First-principles data

With DFT-LDA, we obtain for AlB<sub>2</sub>P<sub>2</sub>As in #119 (remark: doubtful) an electron band mass of 0.37 mₑ.

With rSCAN, we obtain for zinc-blende ZnSe in #216 (+2% uniaxial strain along [001]) an electron band mass of 0.12 mₑ. Experimentally, unstrained ZnSe (F-43m) has an electron mass of 0.13 m_e.

Calculations on zinc-blende aluminum arsenide in #216 (-3.6% uniaxial strain along [110], other dimensions held) with DFT-LDA (remark: doubtful) yield an electron band mass of 0.31 mₑ. Measurements on unstrained AlAs (zincblende, F-43m) find an electron mass of 0.35 m_e (X minimum).

With GGA-PBEsol, we obtain for rock-salt strontia an electron band mass of 0.50 mₑ. Experiment gives it an electron mass of 0.77 m_e (polaron, Hall mobility).